Formula & Symmetry & Case & experiment & Functional & Remark & Energy of formation [eV per atom] \\
\hline
NiCu$_{3}$ & Cmmm, No. 65 & - & - & PET-OMat-S (machine-learned potential) & - & 0.0 \\
La$_{2}$MnVO$_{6}$ & P4/mmm, No. 123 & - & - & DFT-PBE & - & -2.7 \\
Si2GeO6 & C222 & - & - & MACE-MPA-0 (machine-learned potential) & - & -2.6 \\
Au$_{2}$CuSn & P$\bar{6}$m2, No. 187 & - & - & DFT-PBE & - & 0.0 \\
Ag2In2SeTe3 & Pm & Pm order with 50% unlike pairs & - & PET-MAD-S 1.6 (machine-learned potential) & - & -0.3 \\
ordered ScIn$_{0.5}$Ga$_{0.5}$O$_{3}$ & P1, No. 1 & P1 order with 57% unlike pairs & - & vdW-DF-cx & doubtful: it includes the strain energy of another functional's geometry & -2.7 \\
ordered PbS$_{0.25}$Se$_{0.75}$ & I4/mmm, No. 139 & - & - & DFT-PBEsol & - & -0.6 \\
ordered MoS$_{0.5}$Se$_{0.5}$Te & P3m1, No. 156 & - & - & DFT (LDA) & doubtful: it includes the strain energy of another functional's geometry & -0.6 \\
TbNiGa$_{4}$ & Cmcm, No. 63 & - & - & DFT-PBE & - & -0.5 \\
Sn$_{2}$Ge$_{5}$Si$_{5}$ & P1, No. 1 & - & - & PET-OMAD-S (machine-learned potential) & - & 0.1 \\
ordered W$_{0.5}$Mo$_{0.5}$O$_{3}$ & P2$_{1}$/m, No. 11 & - & - & DFT (LDA) & doubtful: it includes the strain energy of another functional's geometry & -2.3 \\
InBN$_{2}$ & P$\bar{6}$m2, No. 187 & - & - & MACE-MPA-0 (machine-learned potential) & doubtful: it includes the strain energy of another functional's geometry & 1.2 \\
SnCdSeTe & R3m & - & - & DFT-r2SCAN & doubtful: it includes the strain energy of another functional's geometry & -0.4 \\
ordered PbZr$_{0.5}$Ti$_{0.5}$O$_{3}$ & Amm2, No. 38 & - & - & RPBE & doubtful: it includes the strain energy of another functional's geometry & -2.2 \\
AlBN$_{2}$ & Amm2, No. 38 & - & - & MACE-MPA-0 (machine-learned potential) & doubtful: it includes the strain energy of another functional's geometry & -0.8 \\
ordered In$_{0.6}$Al$_{0.4}$N & Imm2, No. 44 & - & - & DFT-PBEsol & - & -0.6 \\
cubic K$_{3}$ScF$_{6}$ & Fm$\bar{3}$m, No. 225 & - & - & DFT-PBEsol & - & -3.3 \\
MnFeNi & I4mm, No. 107 & - & - & MACE-MPA-0 (machine-learned potential) & - & 0.0 \\
TlAg2AsO4 & I-42m & - & - & SevenNet-l3i5 (machine-learned potential) & - & -0.8 \\
ordered CaI$_{0.25}$Br$_{1.75}$ & Cm, No. 8 & - & - & PET-OMAD-S (machine-learned potential) & - & -2.1 \\
AsPSeTe$_{2}$ & R3m, No. 160 & - & - & PET-OMAD-S+D3(BJ) (machine-learned potential) & - & 0.0 \\
Ni$_{4}$NbZrSi$_{4}$ & Cmmm, No. 65 & - & - & DFT-r2SCAN & doubtful: it includes the strain energy of another functional's geometry & -0.7 \\
ordered Hf$_{1.5}$Zr$_{0.5}$NbN$_{3}$ & P3m1, No. 156 & - & - & DFT (LDA) & doubtful: it includes the strain energy of another functional's geometry & -1.9 \\
In$_{3}$Br$_{2}$I & P$\bar{6}$m2, No. 187 & - & - & DFT-PBEsol & - & -0.6 \\
A15 vanadium-gallium & Pm$\bar{3}$n, No. 223 & - & - & SevenNet-0 (machine-learned potential) & - & -0.2 \\
PrMn4Fe3O12 & Im-3 & - & - & PBE+U & - & -2.0 \\
indium(II) selenide & I4/mcm, No. 140 & - & InSe (phase not stated): formation enthalpy -118 kJ/mol (powder, 298.15 K, uncertainty 13 kJ/mol, auxiliary data not documented, oxygen combustion calorimetry) & WC & - & -0.5 \\
PtRuGeSi & Pm, No. 6 & - & - & AM05 & doubtful: it includes the strain energy of another functional's geometry & -0.6 \\
Al$_{2}$Pt & I4/mcm, No. 140 & - & Al2Pt (Fm-3m): formation enthalpy -252 kJ/mol (quoted from the de Boer and Pretorius compilations) & DFT-PBEsol & - & -0.7 \\
cubic strontium hafnium oxide & Pm$\bar{3}$m, No. 221 & - & SrHfO3 (monoclinic): formation enthalpy -3.787 eV/atom & optB88-vdW & - & -3.8 \\
Dy6Ni2Ga & Immm & - & - & DFT-PBE & - & -0.4 \\
plumbous oxide & Fm$\bar{3}$m, No. 225 & - & PbO (α, red, tetragonal, P4/nmm): formation enthalpy -218.99 kJ/mol (298.15 K) & DFT-PBE & - & -1.1 \\